First-principles data

TiMn4Pd15 [P4/mmm] by DFT (r2SCAN) → volume per atom 15 Å³/atom
K2NiF4-type dicalcium silicate by DFT (r2SCAN) → K0 172 GPa; vs experiment: Ca2SiO4 (P21/c): bulk modulus = 103 GPa (powder)